Computed values

W4Zn3 [P321] by DFT (r2SCAN) => calculated band gap 0.00 eV
MgC2 (magnesium acetylide) [P4_2/mnm] by hybrid DFT (HSE06) => calculated band gap 3.73 eV
VO(PO4) [Cmcm] by TASK => calculated band gap 1.03 eV
AlF8Sb [C2/m] by hybrid DFT (HSE06) => calculated band gap 6.94 eV
IrNi11 [P4/nmm] by DFT (r2SCAN) => calculated band gap 0.00 eV
MgZn2GaN3 [Cm] by DFT (r2SCAN) => calculated band gap 1.04 eV
BaZrSe3 (barium zirconium selenide) [Pnma] by DD-r²SCANH with spin-orbit coupling => calculated band gap 1.31 eV
Ni3(PO4)2 (nickel phosphate) [P2_1/c] by r²SCAN+U => calculated band gap 3.53 eV [lab value: band gap 4.74 eV (powder, diffuse reflectance)]
Mg3N2Se2V [Cmcm] by r²SCAN+rVV10 => calculated band gap 0.00 eV
SnGe5Si [P21] by DFT (r2SCAN) => calculated band gap 0.23 eV
Sn3Sb2Te6 [Cmcm] by r²SCAN+rVV10 => calculated band gap 0.00 eV
B6F40Mg3Si4 [C2] by hybrid DFT (HSE06) => calculated band gap 10.32 eV